formula & symmetry & system & theory & remark & result & expt. \\
\hline
LaB$_{3}$O$_{6}$ & C2/c & temperature: 300 & Boltzmann equation in PET-MAD, on a structure that the potential relaxed and DFT didn't & - & MLIP-BTE fraction of phonon thermal conductivity arising from intermode tunneling at 300 K 10.10 %; MLIP-BTE ratio of four-phonon to total scattering for heat-conducting modes at T = 300 K 11.6 %; phonon mean-free-path at a normalised accumulated thermal conductivity of 0.5 at 300 K (Peierls–Boltzmann equation, ML interatomic potential) 6.8 nm; aa component of the lattice thermal conductivity tensor at 300 K (phonon Boltzmann equation, ML interatomic potential) 5.83 W/(m·K); κ$_{L}$ along b at 300 K (BTE, MLIP) 2.22 W/(m·K); lattice thermal conductivity κ$_{L}$ in the c direction at 300 K from the phonon BTE with a machine learning interatomic potential 2.74 W/(m·K) & - \\
Mn$_{3}$Pt & P6$_{3}$/mmc & - & r2SCAN, for the best-conducting or the mean polarisation & above a zero of ε1 at 1.11 eV that is too damped to count & energy of the first plasmon for the polarisation of highest conductivity or averaged over polarisations 11.17 eV & - \\
PdB$_{5}$P$_{7}$O$_{26}$ & P2 & (001) surface & r2SCAN meta-GGA & may be polar & surface energy 1.9 J/m^2 & - \\
Ca$_{7}$YPd$_{8}$ & Pm$\bar{3}$m & spin-orbit: if heavy & r2SCAN meta-GGA & - & r2SCAN electron-phonon resistivity at 300 K in the lowest-resistivity direction, including any SOC correction 8.22 μΩ·cm; ratio of worst-direction to best-direction resistivity in r2SCAN, after any SOC correction 1.00; phonon-limited resistivity at 77 K from the Ziman formula (r2SCAN, including any spin-orbit correction) 1.80 μΩ·cm; relative increase in electron-phonon resistivity with temperature at 300 K in r²SCAN (spin-orbit correction included, if any) 0.343 % per K; electron mean free time in the Drude model at 300 K 32.2 fs; plasma energy ħω_p (r2SCAN) 4.30 eV & - \\
TaMoO$_{4}$ & I4$_{1}$md & - & r2SCAN+U & - & enthalpy of formation -2.7 eV per atom & - \\
h-GaTe & - & - & r2SCAN+rVV10 & - & shear modulus 17 GPa; Young's modulus E 42 GPa & - \\
Sc$_{2}$Ga$_{2}$O$_{5}$ & P6$_{3}$/mmc & - & HSE06 hybrid DFT & - & net magnetic moment μ 0.0 μ_B/atom & - \\
BaIn$_{4}$Se$_{7}$ & Pmn2$_{1}$ & - & r2SCAN meta-GGA & - & calculated VBM–CBM gap 1.7 eV & - \\
Ca3V2O8 & C2/c & - & r2SCAN, Reuss's bound at 300 K & - & bulk modulus in the Reuss approximation at T = 300 K from the r2SCAN meta-GGA 91.7 GPa & Ca3V2O8 (trigonal whitlockite-related, R3c): bulk modulus = 69 GPa (296 K, high-pressure synchrotron powder XRD) \\
NaTiO$_{2}$ & P6$_{3}$/mmc & - & r2SCAN, from the optical spectrum & - & intraband plasma frequency 2.39 eV & - \\
Y$_{3}$AlPo$_{6}$ & Cmc2$_{1}$ & (221) surface & r2SCAN meta-GGA & - & surface energy 0.3 J/m^2 & - \\
ordered ZnHf$_{0.5}$Ti$_{0.5}$N$_{2}$ & Pm & - & a fit to the RPA's screening (on r2SCAN's bands) & - & inverse screening length μ 1.46 Å⁻¹ & - \\
MnTeO$_{4}$ & P2/c & - & HSE06 hybrid DFT & - & site magnetic moment (max.) 4.19 μB; magnetization 0.00 T; FM stabilisation energy against the most favourable competing order -24.7 meV per magnetic atom & - \\
ordered W$_{0.75}$Mo$_{0.25}$ & Fm$\bar{3}$m & (211) surface & r2SCAN meta-GGA & - & electron work function 4.2 eV & - \\
Rh$_{2}$Si & Pnma & (013) surface & r2SCAN meta-GGA & - & electron work function 4.8 eV & - \\
GeOF$_{2}$ & Pna2$_{1}$ & - & HSE06 hybrid DFT & - & calculated minimum direct band gap 6.68 eV; density ρ 3.04 g/cm³; energy relative to competing phases -2 meV per atom & - \\
WS2 & P63/mmc & - & r2SCAN with independent particles and HSE06's gap, at long wavelengths & - & independent-particle birefringence Δn in the long-wavelength limit 0.606; independent-particle refractive index in the long-wavelength limit 3.38 & size of the birefringence = 1.31 (roughly, optically negative, for light of 1,550 nm, by spectroscopic ellipsometry, on exfoliated multilayer flakes), refractive index = 3.75 (at 1550 nm, in the basal plane, spectroscopic ellipsometry) \\
ordered Zr$_{0.25}$Ti$_{0.75}$O$_{2}$ & I$\bar{4}$2d & (112) surface & r2SCAN+rVV10 & - & surface energy 1.0 J/m^2 & - \\
Ti$_{3}$SnO$_{8}$ & Immm & - & B3LYP & - & calculated VBM–CBM gap 3.6 eV & - \\
SnGeO3 & R-3 & - & r2SCAN meta-GGA & - & net magnetic moment μ 0.0 μ_B/atom & - \\
Ba$_{16}$CuZn$_{3}$Ga$_{4}$N$_{16}$ & Imm2 & - & optB86b-vdW & - & density ρ 5.59 g/cm³; energy relative to competing phases 39 meV per atom; N(E$_{F}$) 0.35 per eV per atom & - \\
Tc$_{2}$Os$_{3}$C & P$\bar{6}$m2 & (0001) surface & r2SCAN meta-GGA & - & surface energy 3.2 J/m^2 & - \\
L10 FeNi & P4/mmm & - & r2SCAN meta-GGA & - & enthalpy of formation -0.1 eV per atom & - \\
Li3HTe & Pm-3m & - & HSE06 hybrid DFT & - & calculated VBM–CBM gap 3.6 eV & - \\
SrZnOSe & R3m & gap: G0W0, wavelength: 193, period: 100, width: 30, height: 150 & Meep, on r2SCAN with the gap of G0W0 from r2SCAN & - & wire-grid extinction ratio (ER) at λ = 193 nm 35.6 dB; TM transmittance of the wire-grid polarizer at 193 nm 24 % & - \\
K$_{3}$SnBi$_{2}$ & Cmcm & - & r2SCAN+rVV10 & - & density ρ 5.53 g/cm³; energy relative to competing phases 135 meV per atom; cohesive energy 2.22 eV per atom; N(E$_{F}$) 0.54 per eV per atom & - \\
Mn2OsGa & F-43m & - & OFR2 & - & atomic volume 13 Å³ per atom & - \\
ZrNb3O6 & R-3 & - & HSE06 hybrid DFT & - & enthalpy of formation -2.8 eV per atom & - \\
NH$_{4}$In$_{4}$IBr$_{4}$ & P2$_{1}$/m & - & a fit to the RPA's screening (on r2SCAN's bands) & - & inverse screening length μ 1.12 Å⁻¹ & - \\
IrSiS & P2$_{1}$/c & - & HSE06 hybrid DFT & - & calculated minimum direct band gap 2.00 eV; calculated SOC-corrected band gap 1.83 eV; density ρ 8.92 g/cm³; energy relative to competing phases -21 meV per atom & - \\
Mn$_{3}$Bi & Cmcm & - & r2SCAN meta-GGA & - & density ρ 8.09 g/cm³; energy relative to competing phases 35 meV per atom; cohesive energy 2.98 eV per atom; N(E$_{F}$) 0.59 per eV per atom & - \\
Na$_{4}$Al$_{4}$Ge$_{12}$Si$_{7}$ & I$\bar{4}$3m & - & r2SCAN meta-GGA & - & density ρ 3.62 g/cm³; energy relative to competing phases 86 meV per atom; cohesive energy 3.66 eV per atom & - \\